Computed values

orthorhombic CoNiGeSi (space group Pmc21), (010) surface plane, 11.5 Å thick layer; DFT (LDA); work function φ 4.67 eV
LaPt4In (space group F-43m), neutral Pt vacancy, 24-atom cell; DFT-PBEsol; mean outward relaxation of the nearest neighbours around the defect -0.018 angstrom; maximum host-atom displacement 0.295 angstrom
orthorhombic InGaAlAs3 (space group Imm2), (100) surface plane, 8.3 Å thick layer; DFT-HSE06; computed band gap 1.71 eV
tetragonal YInN2 (space group P4/mmm), (110) surface plane, 7.2 Å thick layer; SevenNet-0 (machine-learned potential); surface energy σ 0.77 J/m^2
trigonal Cu3P (space group P-3c1), neutral antisite Cu on the P sublattice (CuP), P-rich limit, 24-atom supercell; PET-MAD-S 1.6 (machine-learned potential); defect formation energy 0.79 eV
Pd, (111) film, about 11 Å thick, with Au for the outermost Pd; MS2; near-Fermi-level density of states (DOS, window half-width ≈ 0.2 eV) 1.107 states/eV per atom
hexagonal NbMoS2Se2 (space group P-6m2), neutral Nb-site vacancy (VNb), 24-atom supercell; PBE+D3(BJ); mean outward relaxation of the nearest neighbours around the defect 0.046 angstrom; maximum host-atom displacement 0.069 angstrom
cubic SrB6 (space group Pm-3m), (311) surface plane, 5.0 Å thick layer; DFT-HSE06; computed E_g^dir 0.609 eV [experimental value: bulk SrB6 (cubic hexaboride (CaB6 type), Pm-3m): band gap 1.0 eV (20 K, ARPES)]
tetragonal SrPdPtAs2 (space group P4/nmm), (110) surface plane, 8.9 Å thick layer; DFT-PBEsol; near-Fermi-level density of states (DOS, window half-width ≈ 0.2 eV) 0.450 states/eV per atom
WMoO6 (space group P4mm), Nb substituting for Mo, 1 in 4; DFT-r2SCAN; substitution energy -0.89 eV
orthorhombic ordered In0.2Al0.8Sb (space group Imm2); PET-OMat-S (machine-learned potential); lowest zone-center optical phonon frequency (negative if imaginary) 40.93 1/cm
Cu2FeGeS4 (space group I-42m), neutral Ge vacancy, 32-atom cell; DFT-PBE (remark: not the ground state); mean outward relaxation of the nearest neighbours around the defect 0.044 angstrom; maximum host-atom displacement 0.110 angstrom
hexagonal PtAs (space group P63/mmc), Ge-on-As substitution (GeAs), 12.5% Ge doping; DFT-r2SCAN; near-Fermi-level density of states (DOS, window half-width ≈ 0.4 eV) 0.456 states/eV per atom
ZrSiC2 (space group R3m), (11-20) surface, 8.2 Å film; optB88-vdW (remark: doubtful: it includes the strain energy of another functional's geometry); surface energy σ 1.58 J/m^2
cubic CuAl3 (space group Pm-3m), (111) surface plane, 11.4 Å thick layer; DFT-r2SCAN (remark: doubtful); near-Fermi-level density of states (DOS, window half-width ≈ 0.2 eV) 0.357 states/eV per atom
HfZrC (space group Pmn21); DFT (LDA); lowest zone-center optical phonon frequency (negative if imaginary) 43.64 1/cm
Hg2ZnTe3 (space group Imm2); DFT-PBE; volume 34.2 Å3/atom
cubic YTh3 (space group Pm-3m); DFT (LDA); near-Fermi-level density of states (DOS, window half-width ≈ 0.4 eV) 1.639 states/eV per atom
orthorhombic InGa2P3 (space group Imm2), (010) surface plane, 5.9 Å thick layer; DFT-PBE; ionization potential 5.36 eV
hexagonal TiNbCN (space group P-6m2), neutral N-site vacancy (VN) (next to 1 Nb and 4 Ti), 36-atom supercell; r2SCAN+rVV10; near-Fermi-level density of states (DOS, window half-width ≈ 0.4 eV) 0.450 states/eV per atom
ZnO (space group F-43m), neutral O interstitial, 32-atom cell; DFT-PBE; computed largest spacing between adjacent energy levels near the Fermi level 0.578 eV; computed energy gap between occupied and unoccupied states 0.578 eV [experimental value: undoped ZnO (zinc blende, F-43m): band gap 3.27 eV]
Ga5AlN5P (space group P3m1); MACE-MPA-0 (machine-learned potential); formation energy from the elements -0.52 eV atom⁻¹
trigonal ScFeGe (space group P31m), Cr-on-Fe substitution (CrFe), substituted fraction x = 1/9; DFT-PBE; cell parameter a 6.527 angstrom; lattice constant c 3.948 angstrom; average distance from the dopant site to its 6 nearest neighbors 2.587 angstrom; ΔV_atom/V_atom 0.876 %
MgGeO3 (space group R32); DFT-PBEsol; cell parameter a 5.012 angstrom; lattice constant c 13.36 angstrom
trigonal Mg3ICl5 (space group P31m), freestanding sheet, layer number N = 1; r2SCAN+rVV10; formation energy from the elements -2.03 eV atom⁻¹
trigonal Sn2GeSeTe2 (space group P3m1), (11-20) surface plane, 8.5 Å thick layer; DFT-PBEsol; ionization potential 4.61 eV
NaCl-type GdN, (001) surface plane, 19.9 Å thick layer; DFT-PBE; surface energy σ 0.86 J/m^2
trigonal WVN2 (space group P-3m1), (10-10) surface plane, 7.3 Å thick layer; WC (remark: doubtful: it includes the strain energy of another functional's geometry); surface energy σ 2.60 J/m^2
hexagonal YGa2 (space group P6/mmm), (11-20) surface plane, 6.3 Å thick layer; DFT-r2SCAN; near-Fermi-level density of states (DOS, window half-width ≈ 0.2 eV) 0.715 states/eV per atom
trigonal Zn3SSe2 (space group P3m1), neutral Se-site vacancy (VSe) (site 2 of 2), 24-atom supercell, elemental reference states; PET-OMat-S+D3(BJ) (machine-learned potential); defect formation energy 3.52 eV
α-Ga2O3 (space group R-3c), (0001) surface, 4.5 Å film; HSE06@PBE; computed band gap 4.11 eV [experimental value: bulk Ga2O3 (α, corundum, R-3c): band gap 5.1 eV]
monoclinic HfSn2S5Se (space group Cm); DFT (LDA) (remark: doubtful: the gap is so narrow that the bands may be inverted); m_h* (harmonic average over directions) 0.373 m0